First-principles data

Gd2CuO4 (space group I4/mmm), -1% uniaxial strain along [001] by GGA-PBE -> largest on-site spin moment 6.768 μ_B, energy difference ΔE with respect to the unstrained lattice 0.997 meV atom⁻¹, axial stress under uniaxial loading (tensile positive) -2.160 GPa
Mn2CoO5 (space group Amm2, #38) by r²SCAN -> largest on-site spin moment 3.230 μ_B
hercynite (iron(II) aluminate), +2.25% biaxial strain in the (001) plane, other dimensions held by GGA-PBEsol -> largest on-site spin moment 3.477 μ_B, energy difference ΔE with respect to the unstrained lattice 12.17 meV atom⁻¹, mean in-plane normal stress in the tension-positive convention 8.953 GPa
PbNiAsO4 (space group P-1) by r²SCAN -> largest on-site spin moment 1.030 μ_B
CrSBr (space group Pmmn) by rSCAN -> largest on-site spin moment 2.818 μ_B; vs lab value: ordered moment = 3.09 μB (orthorhombic FeOCl-type, for Cr, 1.8 K, neutron powder diffraction)
Sb2RuFeO6 (space group C2/m, #12), at 10 GPa by GGA-PBEsol (remark: doubtful) -> largest on-site spin moment 1.978 μ_B
Ba5MoMn4O15 (space group Cmmm) by PBE+U -> largest on-site spin moment 3.810 μ_B
potassium tetrafluoromanganate(II) (space group I4/mmm, #139), -1.5% uniaxial strain along [110] by r²SCAN -> largest on-site spin moment 4.469 μ_B; vs lab value: unstrained K2MnF4 (K2NiF4 type, I4/mmm): ordered moment = 4.54 μB (single crystal, for Mn, 4.2 K, neutron scattering)